Simulation summary

Within r²SCAN+D3(BJ)+SOC, Cs2AgAuCl2Br4 [I4/mmm] (remark: doubtful: it includes the strain energy of another functional's geometry) is found to have a formation enthalpy of -1.27 eV atom⁻¹.

Within MS0, CNb2Ti [Pmn2_1, no. 31] (remark: doubtful: it includes the strain energy of another functional's geometry) is found to have a formation enthalpy of -0.34 eV atom⁻¹.

Within optB88-vdW, Ba6IrPt [R-3, no. 148] (remark: doubtful: it includes the strain energy of another functional's geometry) is found to have a formation enthalpy of -0.36 eV atom⁻¹.

La5Tl3 [I4/mcm, no. 140] was studied in WC (remark: doubtful: it includes the strain energy of another functional's geometry), where its formation enthalpy equals -0.36 eV atom⁻¹.

Within hybrid DFT (HSE06), CGa2V6 [I4/mmm, no. 139] (remark: doubtful: it includes the strain energy of another functional's geometry) is found to have a formation enthalpy of -0.38 eV atom⁻¹.

Within hybrid DFT (HSE06), Ti4NiAl7 [Immm] (remark: doubtful: it includes the strain energy of another functional's geometry) is found to have a formation enthalpy of -0.49 eV atom⁻¹.

Within DFT (r2SCAN), V2Cu5Ni [P-4m2] is found to have a formation enthalpy of 0.12 eV atom⁻¹.

Within MS-PBEl, AsAuLa [P3m1, no. 156] (remark: doubtful: it includes the strain energy of another functional's geometry) is found to have a formation enthalpy of -1.10 eV atom⁻¹.

Pb2Sn4Zn2SeS7 [P1] was studied in BEEF-vdW (remark: doubtful: it includes the strain energy of another functional's geometry), where its formation enthalpy equals -0.55 eV atom⁻¹.

Within TPSS, caesium lead iodide [Cmcm, no. 63] (remark: doubtful: it includes the strain energy of another functional's geometry) is found to have a formation enthalpy of -1.14 eV atom⁻¹. Measurements on CsPbI3 (Pnma) find a formation enthalpy of -538.9 kJ/mol (solution calorimetry in DMSO).

Cs2TaBr3ClI2 [Fmm2] was studied in MACE-MPA-0 (machine-learned potential), where its formation enthalpy equals -1.44 eV atom⁻¹.

AlGa4PSb4 [R3m, no. 160] was studied in PET-OMAD-S (machine-learned potential), where its formation enthalpy equals -0.14 eV atom⁻¹.